Relaxed structures from a DFT study of Cu on Hf's site in HfS2 (P-3m1)

They can include metastable forms and reference structures, such as a clean host or a free molecule. Learned potentials proposed many of the starting structures, and made any amorphous part.

A periodic cell (CuHf17S36, net moment 1 μB), relaxed in HSE06:
54
Lattice="10.8913 0 0 5.4457 9.4321 0 0 0 11.7602" pbc="T T T"
Hf 5.439 3.098 0.03
Hf 10.908 6.277 0.029
Cu 5.455 9.406 0.023
Hf 9.055 9.391 0.033
Hf 12.738 9.413 0.012
Hf 9.104 3.122 0.116
Hf 12.672 3.105 0.124
S 7.127 8.406 1.342
S 14.683 8.428 1.326
S 5.451 5.214 1.421
S 3.648 2.048 1.478
S 7.248 2.054 1.473
S 10.891 2.084 1.521
S 9.06 5.261 1.469
S 12.744 5.262 1.459
S 10.905 8.367 1.462
S 1.814 1.036 4.479
S 5.445 1.042 4.482
S 9.069 1.034 4.478
S 3.629 4.181 4.485
S 7.254 4.178 4.485
S 10.891 4.182 4.469
S 5.441 7.327 4.475
S 9.069 7.33 4.467
S 12.709 7.329 4.459
Hf 1.808 3.131 5.909
Hf 5.44 3.132 5.921
Hf 9.079 3.132 5.906
Hf 7.256 6.282 5.906
Hf 10.893 6.283 5.892
Hf 14.516 6.285 5.905
Hf 5.442 9.422 5.908
Hf 9.073 9.421 5.908
Hf 12.704 9.415 5.907
S 3.619 2.081 7.348
S 7.265 2.078 7.342
S 10.888 2.084 7.341
S 5.439 5.236 7.343
S 9.08 5.235 7.328
S 12.699 5.232 7.332
S 7.259 8.376 7.338
S 10.887 8.367 7.335
S 14.518 8.376 7.34
S 5.444 1.01 10.349
S 5.461 7.307 10.311
S 9.097 7.314 10.342
S 12.701 7.316 10.339
S 3.605 4.114 10.359
S 7.291 4.112 10.355
S 10.898 4.156 10.403
S 1.677 0.95 10.474
S 9.222 0.965 10.47
Hf 7.255 6.242 11.714
Hf 3.668 6.25 11.702

A periodic cell (CuHf17S36, charge -1, net moment 2 μB), relaxed in HSE06:
54
Lattice="10.8913 0 0 5.4457 9.4321 0 0 0 11.7602" pbc="T T T"
Cu 0.003 0.001 0
Hf 7.313 0.005 0.002
Hf 9.099 3.106 0
Hf 3.659 6.332 0.003
Hf 7.244 6.328 0
Hf 10.896 6.293 0.039
S 10.892 2.035 1.392
S 3.641 2.1 1.421
S 7.257 2.103 1.429
S 5.452 5.224 1.423
S 9.074 5.236 1.432
S 12.717 5.232 1.43
S 7.208 8.415 1.394
S 10.893 8.401 1.431
S 14.573 8.414 1.404
S 1.817 1.048 4.45
S 9.078 1.046 4.447
S 10.895 4.188 4.446
S 5.446 7.339 4.449
S 9.076 7.339 4.448
S 12.714 7.339 4.443
S 5.45 1.051 4.455
S 3.634 4.192 4.456
S 7.262 4.19 4.458
Hf 0.001 0.001 5.88
Hf 3.63 0.002 5.881
Hf 7.268 0 5.879
Hf 1.816 3.14 5.881
Hf 5.446 3.143 5.891
Hf 9.082 3.137 5.88
Hf 3.634 6.292 5.879
Hf 7.259 6.292 5.88
Hf 10.898 6.289 5.869
S 3.629 2.095 7.317
S 7.265 2.093 7.314
S 10.895 2.094 7.312
S 5.445 5.243 7.315
S 9.081 5.24 7.301
S 12.708 5.239 7.305
S 7.262 8.386 7.309
S 10.894 8.382 7.304
S 14.524 8.384 7.31
S 5.451 1.031 10.328
S 3.629 4.201 10.332
S 7.27 4.198 10.328
S 10.891 4.208 10.335
S 9.089 7.329 10.333
S 12.702 7.335 10.338
S 1.77 1.02 10.357
S 9.136 1.018 10.367
S 5.451 7.399 10.368
Hf 5.451 3.137 11.721
Hf 1.792 3.104 11.757
Hf 9.03 9.43 11.759

A periodic cell (CuHf17S36, charge -2, net moment 1 μB), relaxed in HSE06:
54
Lattice="10.8913 0 0 5.4457 9.4321 0 0 0 11.7602" pbc="T T T"
Cu 10.894 0.011 0.007
Hf 8.986 9.425 0.006
Hf 9.135 3.107 0.101
Hf 12.646 3.101 0.1
Hf 10.905 6.303 0.064
S 14.615 8.395 1.348
S 3.658 2.088 1.45
S 7.236 2.088 1.446
S 5.451 5.231 1.383
S 9.037 5.298 1.421
S 12.759 5.294 1.423
S 7.182 8.384 1.356
S 10.897 8.414 1.428
S 10.893 2.264 1.583
S 5.449 1.048 4.447
S 5.449 7.338 4.445
S 9.078 7.341 4.446
S 12.71 7.342 4.445
S 1.82 1.048 4.454
S 9.076 1.048 4.453
S 3.634 4.188 4.452
S 7.263 4.186 4.451
S 10.894 4.193 4.462
Hf 0.001 0 5.88
Hf 3.637 0.002 5.88
Hf 7.261 0.001 5.88
Hf 1.818 3.142 5.888
Hf 5.448 3.137 5.885
Hf 9.077 3.141 5.888
Hf 3.635 6.289 5.872
Hf 7.261 6.287 5.872
Hf 10.895 6.295 5.876
S 3.634 2.092 7.317
S 7.262 2.091 7.317
S 10.893 2.094 7.314
S 5.447 5.236 7.301
S 9.078 5.244 7.307
S 12.71 5.244 7.308
S 7.266 8.383 7.304
S 10.894 8.385 7.313
S 14.521 8.383 7.306
S 5.451 7.167 10.177
S 5.447 1.019 10.332
S 3.585 4.139 10.336
S 7.306 4.135 10.339
S 9.108 7.345 10.312
S 12.685 7.344 10.31
S 1.73 1.039 10.411
S 9.162 1.05 10.404
S 10.893 4.201 10.376
Hf 5.438 3.129 11.696
Hf 3.7 6.332 11.659
Hf 7.208 6.326 11.658
Hf 7.358 0.007 11.753

A periodic cell (CuHf17S36, charge -3), relaxed in HSE06 with forces of up to 0.11 eV/Å left:
54
Lattice="10.8913 0 0 5.4457 9.4321 0 0 0 11.7602" pbc="T T T"
Hf 7.373 0.007 0.003
Hf 7.202 6.382 0.021
Hf 10.877 6.285 0.077
Hf 14.542 6.392 0.053
S 3.637 2.108 1.425
S 7.242 2.118 1.431
S 10.89 2.099 1.399
S 5.447 5.229 1.448
S 9.065 5.211 1.412
S 12.711 5.205 1.419
S 10.896 8.401 1.413
S 7.413 8.323 1.537
S 14.424 8.342 1.491
S 9.077 1.051 4.446
S 10.895 4.187 4.447
S 1.813 1.048 4.451
S 5.451 1.054 4.453
S 3.631 4.194 4.453
S 7.263 4.191 4.451
S 5.45 7.34 4.451
S 9.073 7.337 4.455
S 12.712 7.337 4.453
Hf 3.631 0.006 5.878
Hf 7.266 0.003 5.881
Hf 10.886 0.003 5.879
Hf 1.814 3.142 5.882
Hf 5.447 3.149 5.889
Hf 9.077 3.142 5.878
Hf 3.638 6.29 5.88
Hf 7.258 6.285 5.884
Hf 10.894 6.285 5.869
S 3.633 2.099 7.31
S 7.263 2.098 7.309
S 10.891 2.096 7.31
S 5.445 5.241 7.317
S 9.077 5.238 7.307
S 12.71 5.239 7.305
S 7.261 8.385 7.305
S 10.894 8.383 7.303
S 14.522 8.383 7.311
S 1.949 1.1 10.217
S 5.455 1.035 10.345
S 8.97 1.097 10.276
S 7.266 4.224 10.346
S 10.89 4.21 10.313
S 5.442 7.304 10.322
S 9.09 7.322 10.329
S 12.691 7.321 10.338
S 3.613 4.228 10.355
Cu 6.149 9.167 11.583
Hf 9.116 3.04 11.73
Hf 5.439 3.155 11.677
Hf 3.563 0.008 11.754
Hf 12.631 3.05 11.759

A periodic cell (CuHf17S36, charge -1), relaxed in HSE06:
54
Lattice="10.8913 0 0 5.4457 9.4321 0 0 0 11.7602" pbc="T T T"
Cu 0.004 0.007 0.005
Hf 10.914 6.314 0.032
Hf 9.015 9.417 0.007
Hf 12.636 3.144 0.203
Hf 9.134 3.166 0.203
S 5.452 5.252 1.333
S 7.095 8.411 1.269
S 14.703 8.431 1.262
S 9.01 5.364 1.428
S 12.787 5.358 1.422
S 10.901 8.41 1.435
S 3.668 2.069 1.47
S 7.225 2.075 1.466
S 10.891 2.303 1.657
S 5.451 1.046 4.444
S 5.447 7.34 4.442
S 9.079 7.34 4.447
S 12.71 7.342 4.443
S 1.819 1.049 4.456
S 9.074 1.048 4.454
S 3.629 4.187 4.45
S 7.266 4.184 4.451
S 10.894 4.199 4.467
Hf 3.637 0.003 5.879
Hf 7.261 -0.001 5.88
Hf 10.891 0.001 5.88
Hf 1.815 3.143 5.891
Hf 5.447 3.135 5.877
Hf 9.081 3.14 5.89
Hf 3.634 6.29 5.87
Hf 7.258 6.287 5.87
Hf 10.896 6.296 5.883
S 3.632 2.092 7.317
S 7.262 2.091 7.316
S 10.894 2.093 7.319
S 5.445 5.231 7.294
S 9.075 5.245 7.308
S 12.713 5.245 7.311
S 7.265 8.384 7.302
S 10.893 8.387 7.314
S 14.521 8.383 7.306
S 5.455 7.126 10.101
S 5.444 1.024 10.324
S 3.557 4.075 10.337
S 7.334 4.069 10.333
S 9.119 7.36 10.293
S 12.676 7.364 10.291
S 10.894 4.181 10.427
S 1.642 1.003 10.496
S 9.25 1.023 10.492
Hf 3.71 6.289 11.555
Hf 7.21 6.268 11.557
Hf 5.428 3.119 11.729
Hf 7.329 0.017 11.753

A periodic cell (CuHf17S36, charge +1), relaxed in DD-RSH-CAM with forces of up to 0.20 eV/Å left:
54
Lattice="10.8913 0 0 5.4457 9.4321 0 0 0 11.7602" pbc="T T T"
Hf 12.782 3.409 0
Hf 5.444 3.156 0.081
Hf 7.296 6.347 0.335
Hf 9.015 9.386 0.371
S 11.137 1.702 0.925
S 14.629 8.563 1.096
S 7.323 2.083 1.405
S 3.585 2.215 1.513
S 9.191 5.121 1.5
S 5.353 5.25 1.529
S 12.715 5.336 1.469
S 10.989 8.402 1.51
S 7.374 8.265 1.749
S 9.115 1.047 4.445
S 1.86 1.048 4.473
S 5.47 1.057 4.472
S 3.669 4.185 4.481
S 7.283 4.196 4.475
S 10.934 4.187 4.458
S 5.485 7.328 4.473
S 9.106 7.334 4.481
S 12.753 7.333 4.452
Hf 1.85 3.138 5.914
Hf 5.476 3.146 5.92
Hf 9.109 3.149 5.888
Hf 3.671 6.289 5.908
Hf 7.301 6.289 5.926
Hf 10.924 6.292 5.899
Hf 5.487 9.429 5.893
Hf 9.114 9.426 5.918
Hf 12.739 9.43 5.888
S 7.307 2.088 7.345
S 10.917 2.093 7.338
S 9.122 5.236 7.343
S 12.737 5.243 7.338
S 10.938 8.382 7.341
S 14.555 8.388 7.335
S 3.664 2.091 7.362
S 5.477 5.241 7.357
S 7.291 8.39 7.361
S 8.788 1.224 10.088
S 3.675 4.191 10.292
S 10.907 4.28 10.311
S 5.597 7.138 10.348
S 12.674 7.325 10.283
S 5.198 1.065 10.42
S 7.229 4.275 10.377
S 8.979 7.445 10.498
Cu 15.657 9.116 10.842
S 1.244 1.042 10.952
Hf 7.169 0.058 11.608
Hf 9.022 3.207 11.653
Hf 3.684 6.357 11.721
Hf 10.858 6.357 11.75

A periodic cell (CuHf17S36, charge +1), relaxed in DD-RSH-CAM with forces of up to 0.10 eV/Å left:
54
Lattice="10.8913 0 0 5.4457 9.4321 0 0 0 11.7602" pbc="T T T"
Hf 12.797 3.423 0.044
Hf 5.45 3.156 0.056
Hf 7.274 6.343 0.208
Hf 9.032 9.407 0.377
S 11.157 1.744 1.001
S 14.573 8.5 1.21
S 7.345 2.109 1.407
S 3.627 2.225 1.544
S 9.155 5.135 1.45
S 5.388 5.261 1.501
S 12.7 5.358 1.493
S 10.977 8.39 1.526
S 7.378 8.233 1.733
S 9.114 1.049 4.435
S 1.853 1.049 4.476
S 5.466 1.046 4.459
S 3.654 4.193 4.468
S 7.291 4.2 4.467
S 10.932 4.186 4.455
S 5.483 7.338 4.475
S 9.097 7.345 4.48
S 12.743 7.334 4.453
Hf 0.028 0.008 5.895
Hf 3.663 0.009 5.925
Hf 7.296 0.008 5.875
Hf 1.843 3.141 5.914
Hf 5.472 3.146 5.892
Hf 9.108 3.139 5.885
Hf 3.663 6.293 5.902
Hf 7.288 6.287 5.928
Hf 10.928 6.287 5.897
S 7.29 2.097 7.319
S 10.916 2.099 7.344
S 5.467 5.233 7.343
S 9.117 5.234 7.338
S 12.736 5.244 7.341
S 10.938 8.382 7.334
S 14.546 8.391 7.332
S 3.663 2.106 7.357
S 7.283 8.395 7.356
S 8.781 1.204 10.079
S 3.665 4.173 10.3
S 10.938 4.279 10.309
S 5.539 7.074 10.251
S 12.672 7.339 10.296
S 5.217 1.049 10.434
S 7.236 4.247 10.353
S 8.998 7.483 10.468
Cu 15.678 9.098 10.907
S 1.296 1.057 11.033
Hf 9.039 3.177 11.614
Hf 7.215 0.044 11.67
Hf 14.571 6.378 11.744
Hf 10.848 6.35 11.757

A periodic cell (CuHf17S36, charge -1, net moment 2 μB), relaxed in DD-RSH-CAM:
54
Lattice="10.8913 0 0 5.4457 9.4321 0 0 0 11.7602" pbc="T T T"
Cu 0.003 0.001 0
Hf 9.101 3.107 0.013
Hf 12.681 3.108 0.036
Hf 10.895 6.289 0.035
Hf 9.033 9.424 0.025
S 10.895 2.026 1.398
S 3.654 2.104 1.448
S 7.252 2.099 1.432
S 5.447 5.236 1.418
S 9.064 5.235 1.442
S 12.726 5.245 1.437
S 7.223 8.41 1.405
S 10.905 8.397 1.436
S 14.521 8.384 1.433
S 1.818 1.05 4.444
S 5.447 1.052 4.447
S 9.078 1.05 4.445
S 3.635 4.19 4.445
S 7.261 4.191 4.444
S 10.894 4.19 4.438
S 5.45 7.334 4.444
S 9.076 7.336 4.439
S 12.711 7.337 4.441
Hf 0.003 -0.001 5.88
Hf 7.264 0.001 5.881
Hf 1.816 3.145 5.88
Hf 5.449 3.146 5.887
Hf 9.078 3.146 5.88
Hf 3.634 6.288 5.88
Hf 7.264 6.287 5.881
Hf 10.892 6.287 5.873
Hf 9.077 9.43 5.879
S 3.63 2.094 7.319
S 7.266 2.095 7.32
S 10.892 2.097 7.315
S 5.449 5.243 7.321
S 9.081 5.242 7.317
S 12.706 5.242 7.314
S 7.264 8.382 7.317
S 10.894 8.38 7.314
S 14.524 8.382 7.316
S 1.823 1.049 10.328
S 5.439 1.036 10.324
S 3.618 4.188 10.324
S 7.28 4.198 10.317
S 10.896 4.197 10.341
S 9.093 7.333 10.328
S 12.69 7.329 10.312
S 9.121 1.023 10.355
S 5.449 7.407 10.362
Hf 7.311 0.008 11.735
Hf 5.45 3.144 11.724
Hf 3.662 6.327 11.724
Hf 7.243 6.327 11.747

A periodic cell (CuHf17S36, charge -2, net moment 1 μB), relaxed in DD-RSH-CAM:
54
Lattice="10.8913 0 0 5.4457 9.4321 0 0 0 11.7602" pbc="T T T"
Cu 0.004 0.008 0.006
Hf 8.995 9.427 0.005
Hf 9.128 3.103 0.083
Hf 12.655 3.1 0.079
Hf 10.902 6.3 0.067
S 3.66 2.093 1.448
S 7.235 2.091 1.445
S 5.451 5.229 1.392
S 9.041 5.284 1.423
S 12.752 5.28 1.427
S 7.203 8.376 1.372
S 10.896 8.413 1.433
S 14.593 8.386 1.364
S 10.894 2.251 1.567
S 5.449 1.049 4.443
S 9.075 1.047 4.45
S 3.633 4.188 4.449
S 7.263 4.186 4.448
S 5.448 7.339 4.442
S 9.078 7.34 4.445
S 12.71 7.342 4.443
S 1.82 1.047 4.451
S 10.894 4.191 4.46
Hf 0.001 0 5.88
Hf 3.637 0.002 5.88
Hf 7.26 0.002 5.88
Hf 1.819 3.14 5.889
Hf 5.448 3.137 5.883
Hf 9.076 3.14 5.888
Hf 3.635 6.29 5.871
Hf 7.261 6.288 5.872
Hf 10.895 6.295 5.877
S 3.636 2.092 7.32
S 7.26 2.092 7.319
S 10.894 2.094 7.317
S 5.447 5.237 7.304
S 9.077 5.243 7.309
S 12.711 5.243 7.31
S 7.266 8.384 7.307
S 10.894 8.386 7.316
S 14.52 8.383 7.309
S 5.45 7.18 10.191
S 5.448 1.02 10.327
S 7.302 4.149 10.337
S 3.591 4.154 10.331
S 9.108 7.343 10.314
S 12.683 7.34 10.313
S 1.752 1.048 10.396
S 9.142 1.057 10.389
S 10.893 4.205 10.367
Hf 5.44 3.132 11.693
Hf 3.69 6.334 11.679
Hf 7.214 6.33 11.676
Hf 7.349 0.005 11.755

A periodic cell (CuHf17S36, net moment 1 μB), relaxed in HSE06 with forces of up to 0.12 eV/Å left:
54
Lattice="10.8913 0 0 5.4457 9.4321 0 0 0 11.7602" pbc="T T T"
Hf 5.445 3.093 0.021
Hf 10.904 6.282 0.03
Hf 9.132 3.108 0.158
Hf 12.648 3.084 0.155
S 7.097 8.404 1.293
S 14.722 8.432 1.273
S 5.456 5.194 1.43
S 10.903 8.378 1.445
S 3.652 2.027 1.469
S 7.243 2.033 1.47
S 9.061 5.282 1.49
S 12.741 5.278 1.477
S 10.896 2.175 1.591
S 1.812 1.038 4.481
S 5.443 1.045 4.487
S 9.069 1.037 4.479
S 3.632 4.181 4.485
S 7.25 4.179 4.481
S 10.888 4.184 4.476
S 5.44 7.325 4.469
S 9.068 7.33 4.469
S 12.707 7.33 4.465
Hf 5.441 3.135 5.925
Hf 9.073 3.136 5.908
Hf 12.7 3.136 5.912
Hf 7.254 6.279 5.903
Hf 10.889 6.28 5.901
Hf 14.517 6.283 5.905
Hf 5.44 9.418 5.907
Hf 9.071 9.422 5.912
Hf 12.704 9.42 5.911
S 7.263 2.081 7.348
S 10.884 2.084 7.338
S 9.073 5.236 7.334
S 12.702 5.236 7.338
S 7.256 8.371 7.339
S 10.887 8.369 7.339
S 14.517 8.373 7.342
S 3.621 2.083 7.351
S 5.44 5.241 7.351
S 5.45 1.01 10.326
S 5.453 7.291 10.311
S 9.093 7.296 10.333
S 12.702 7.298 10.335
S 1.696 0.981 10.436
S 3.603 4.113 10.36
S 7.301 4.104 10.36
S 10.899 4.15 10.42
S 9.231 0.983 10.457
Cu 0.015 0.002 11.749
Hf 3.64 6.205 11.729
Hf 7.276 6.208 11.732
Hf 12.738 9.411 11.746
Hf 9.046 9.392 11.754

A periodic cell (CuHf17S36, charge -3), relaxed in HSE06 with forces of up to 0.14 eV/Å left:
54
Lattice="10.8913 0 0 5.4457 9.4321 0 0 0 11.7602" pbc="T T T"
Hf 7.364 0.008 0.001
Hf 12.644 3.062 0.002
Hf 7.207 6.377 0.01
Hf 14.552 6.383 0.029
Hf 10.887 6.291 0.083
S 3.641 2.108 1.428
S 7.239 2.115 1.434
S 10.9 2.134 1.426
S 5.446 5.23 1.441
S 9.069 5.222 1.417
S 12.717 5.22 1.425
S 10.895 8.403 1.421
S 7.391 8.32 1.528
S 14.465 8.35 1.458
S 9.079 1.049 4.447
S 1.818 1.051 4.449
S 7.264 4.194 4.45
S 10.895 4.189 4.445
S 5.448 7.338 4.448
S 9.08 7.336 4.447
S 12.712 7.339 4.444
S 5.449 1.051 4.45
S 3.635 4.191 4.45
Hf 0.002 0.001 5.879
Hf 3.631 0.001 5.878
Hf 7.266 0 5.88
Hf 1.816 3.145 5.882
Hf 5.45 3.145 5.889
Hf 9.079 3.144 5.88
Hf 3.633 6.289 5.876
Hf 7.264 6.29 5.879
Hf 10.896 6.288 5.868
S 3.634 2.095 7.31
S 7.266 2.095 7.314
S 10.893 2.095 7.312
S 5.448 5.243 7.311
S 9.081 5.241 7.308
S 12.709 5.24 7.309
S 7.263 8.385 7.31
S 10.894 8.382 7.306
S 14.525 8.383 7.31
S 1.912 1.089 10.247
S 5.452 1.035 10.338
S 9.021 1.076 10.309
S 3.618 4.215 10.339
S 7.271 4.21 10.34
S 10.892 4.214 10.32
S 5.45 7.273 10.293
S 9.089 7.328 10.328
S 12.691 7.326 10.331
Cu 6.01 9.173 11.617
Hf 9.122 3.047 11.745
Hf 5.443 3.151 11.672
Hf 3.542 0.006 11.757

A periodic cell (CuHf17S36, net moment 1 μB), relaxed in DD-RSH-CAM:
54
Lattice="10.8913 0 0 5.4457 9.4321 0 0 0 11.7602" pbc="T T T"
Cu 0.205 0.12 0.031
Hf 5.446 3.118 0.038
Hf 10.88 6.241 0.015
Hf 12.661 3.071 0.098
Hf 7.282 6.227 0.053
Hf 9.128 3.096 0.185
S 14.722 8.512 1.097
S 7.202 8.358 1.377
S 3.636 2.037 1.466
S 7.215 2.021 1.477
S 5.403 5.216 1.455
S 9.075 5.245 1.52
S 12.731 5.274 1.467
S 10.877 8.342 1.455
S 10.928 2.203 1.598
S 1.813 1.041 4.479
S 5.445 1.047 4.483
S 9.071 1.038 4.47
S 3.637 4.181 4.484
S 7.248 4.179 4.476
S 10.891 4.181 4.48
S 5.439 7.326 4.464
S 9.073 7.332 4.468
S 12.709 7.333 4.469
Hf 1.815 3.135 5.918
Hf 5.444 3.133 5.929
Hf 9.071 3.135 5.907
Hf 3.628 6.28 5.91
Hf 7.261 6.28 5.9
Hf 10.887 6.279 5.908
Hf 5.441 9.421 5.905
Hf 9.074 9.424 5.912
Hf 12.705 9.427 5.913
S 10.882 2.084 7.345
S 9.072 5.233 7.341
S 12.703 5.237 7.347
S 7.256 8.372 7.34
S 10.891 8.373 7.345
S 14.518 8.374 7.348
S 3.628 2.085 7.354
S 7.266 2.085 7.36
S 5.447 5.245 7.36
S 5.436 1.035 10.308
S 1.821 1.066 10.34
S 3.627 4.142 10.329
S 5.468 7.201 10.28
S 9.063 7.282 10.341
S 12.649 7.278 10.313
S 7.298 4.114 10.396
S 10.859 4.117 10.39
S 9.198 0.892 10.539
Hf 3.592 6.197 11.711
Hf 8.995 9.4 11.745
Hf 12.589 9.388 11.744

A periodic cell (CuHf17S36, charge -1), relaxed in DD-RSH-CAM:
54
Lattice="10.8913 0 0 5.4457 9.4321 0 0 0 11.7602" pbc="T T T"
Cu 0.004 0.005 0.003
Hf 10.913 6.311 0.036
Hf 9.014 9.419 0.007
Hf 12.638 3.146 0.202
Hf 9.133 3.164 0.202
S 5.452 5.254 1.34
S 7.094 8.41 1.274
S 14.704 8.43 1.268
S 9.008 5.363 1.436
S 12.789 5.357 1.432
S 10.901 8.409 1.443
S 3.671 2.071 1.475
S 7.223 2.075 1.472
S 10.89 2.301 1.663
S 5.449 1.044 4.441
S 1.817 1.051 4.448
S 9.077 1.05 4.447
S 3.628 4.186 4.441
S 7.268 4.185 4.442
S 5.447 7.34 4.434
S 9.08 7.339 4.44
S 12.708 7.34 4.437
S 10.894 4.198 4.46
Hf 0.001 0.001 5.88
Hf 3.631 0.002 5.879
Hf 7.265 0 5.88
Hf 1.815 3.144 5.891
Hf 5.447 3.139 5.875
Hf 9.081 3.142 5.89
Hf 3.634 6.288 5.869
Hf 7.259 6.288 5.869
Hf 10.896 6.293 5.885
S 3.634 2.093 7.323
S 7.261 2.092 7.322
S 10.894 2.093 7.326
S 5.446 5.233 7.3
S 9.074 5.245 7.317
S 12.714 5.245 7.32
S 7.263 8.382 7.311
S 10.893 8.388 7.318
S 14.523 8.38 7.312
S 5.455 7.128 10.095
S 5.444 1.024 10.317
S 3.555 4.076 10.328
S 7.336 4.07 10.323
S 9.122 7.359 10.289
S 12.674 7.362 10.286
S 10.893 4.179 10.421
S 1.641 1.005 10.492
S 9.251 1.023 10.487
Hf 3.707 6.288 11.557
Hf 7.21 6.269 11.558
Hf 5.432 3.122 11.724
Hf 7.33 0.015 11.753

A periodic cell (CuHf17S36, charge -1), relaxed in DD-RSH-CAM:
54
Lattice="10.8913 0 0 5.4457 9.4321 0 0 0 11.7602" pbc="T T T"
Cu 0.005 0.002 0.001
Hf 10.909 6.293 0.026
Hf 9.032 9.42 0.009
Hf 9.128 3.147 0.175
Hf 12.647 3.131 0.177
S 7.159 8.393 1.314
S 14.635 8.41 1.309
S 5.45 5.263 1.356
S 9.022 5.339 1.435
S 12.779 5.336 1.428
S 10.902 8.399 1.44
S 3.672 2.077 1.474
S 7.221 2.081 1.469
S 10.89 2.259 1.626
S 5.447 1.047 4.447
S 1.817 1.052 4.448
S 3.628 4.187 4.441
S 7.267 4.189 4.44
S 5.45 7.337 4.437
S 9.08 7.337 4.44
S 12.707 7.336 4.442
S 9.08 1.053 4.45
S 10.894 4.195 4.453
Hf 7.266 -0.001 5.881
Hf 5.449 3.146 5.876
Hf 9.08 3.149 5.888
Hf 12.705 3.146 5.888
Hf 3.636 6.286 5.871
Hf 7.263 6.287 5.872
Hf 10.891 6.287 5.884
Hf 5.45 9.431 5.88
Hf 9.074 9.43 5.879
S 3.634 2.094 7.318
S 7.262 2.095 7.318
S 10.892 2.094 7.322
S 5.449 5.239 7.307
S 9.074 5.245 7.322
S 12.712 5.245 7.318
S 7.263 8.379 7.313
S 10.893 8.384 7.314
S 14.526 8.38 7.312
S 5.456 7.172 10.135
S 5.441 1.035 10.32
S 3.566 4.098 10.332
S 7.323 4.094 10.326
S 9.123 7.352 10.291
S 12.671 7.357 10.286
S 1.71 1.025 10.448
S 9.185 1.037 10.447
S 10.893 4.17 10.404
Hf 3.697 6.302 11.582
Hf 7.217 6.286 11.587
Hf 5.436 3.14 11.734
Hf 7.308 0.013 11.751

A periodic cell (CuHf17S36, charge -3), relaxed in DD-RSH-CAM with forces of up to 0.12 eV/Å left:
54
Lattice="10.8913 0 0 5.4457 9.4321 0 0 0 11.7602" pbc="T T T"
Hf 7.383 0.003 0.004
Hf 12.643 3.059 0.01
Hf 7.21 6.372 0.006
Hf 14.562 6.388 0.033
Hf 10.885 6.29 0.076
S 3.646 2.102 1.435
S 7.253 2.109 1.439
S 10.894 2.153 1.449
S 5.456 5.225 1.446
S 9.066 5.224 1.413
S 12.725 5.224 1.421
S 10.895 8.406 1.413
S 7.38 8.324 1.518
S 14.456 8.346 1.48
S 1.816 1.048 4.446
S 5.45 1.051 4.447
S 9.077 1.05 4.445
S 3.631 4.194 4.446
S 7.263 4.191 4.447
S 10.896 4.191 4.444
S 5.449 7.339 4.445
S 9.076 7.338 4.447
S 12.713 7.337 4.444
Hf 3.632 0.003 5.879
Hf 7.266 0 5.88
Hf 10.89 0.002 5.878
Hf 1.816 3.143 5.879
Hf 5.447 3.146 5.885
Hf 9.08 3.144 5.879
Hf 3.636 6.291 5.878
Hf 7.261 6.288 5.879
Hf 10.894 6.288 5.873
S 3.631 2.096 7.313
S 7.267 2.096 7.312
S 10.893 2.095 7.313
S 5.448 5.241 7.314
S 9.078 5.241 7.312
S 12.71 5.241 7.31
S 7.263 8.385 7.31
S 10.893 8.383 7.311
S 14.524 8.383 7.313
S 1.932 1.109 10.235
S 5.455 1.023 10.348
S 8.999 1.092 10.286
S 7.279 4.206 10.348
S 10.897 4.21 10.317
S 5.447 7.235 10.274
S 9.092 7.327 10.321
S 12.699 7.322 10.332
S 3.617 4.213 10.356
Cu 5.962 9.207 11.595
Hf 9.132 3.042 11.749
Hf 5.447 3.144 11.682
Hf 3.543 0.005 11.756

A periodic cell (CuHf17S36, charge -3), relaxed in r2SCAN+rVV10 with forces of up to 0.24 eV/Å left:
54
Lattice="10.8913 0 0 5.4457 9.4321 0 0 0 11.7602" pbc="T T T"
Hf 7.376 0.004 0.005
Hf 12.639 3.06 0.006
Hf 7.211 6.376 0
Hf 14.564 6.39 0.022
Hf 10.883 6.292 0.069
S 3.633 2.098 1.428
S 7.254 2.108 1.437
S 10.895 2.125 1.437
S 5.454 5.235 1.436
S 9.066 5.229 1.41
S 12.721 5.227 1.409
S 10.896 8.401 1.412
S 7.361 8.336 1.511
S 14.496 8.367 1.452
S 3.632 4.193 4.449
S 7.259 4.193 4.449
S 10.897 4.191 4.446
S 9.077 7.336 4.444
S 12.713 7.34 4.445
S 1.821 1.053 4.453
S 5.449 1.054 4.452
S 9.076 1.05 4.454
S 5.452 7.335 4.452
Hf 0.005 -0.001 5.882
Hf 5.444 3.147 5.89
Hf 12.707 3.148 5.883
Hf 9.08 3.151 5.881
Hf 7.271 6.289 5.883
Hf 10.894 6.29 5.869
Hf 14.521 6.29 5.877
Hf 9.079 9.427 5.877
Hf 12.705 9.428 5.884
S 3.627 2.087 7.311
S 7.266 2.096 7.307
S 10.892 2.097 7.312
S 5.448 5.248 7.31
S 9.086 5.242 7.317
S 12.704 5.242 7.312
S 7.266 8.383 7.315
S 10.889 8.377 7.312
S 14.524 8.383 7.31
S 1.903 1.085 10.246
S 5.457 1.028 10.348
S 9.052 1.064 10.322
S 10.893 4.207 10.317
S 5.453 7.263 10.271
S 9.085 7.334 10.319
S 12.699 7.329 10.331
S 3.617 4.21 10.355
S 7.277 4.201 10.352
Cu 5.947 9.203 11.605
Hf 5.446 3.143 11.685
Hf 3.542 0.002 11.755
Hf 9.132 3.047 11.754
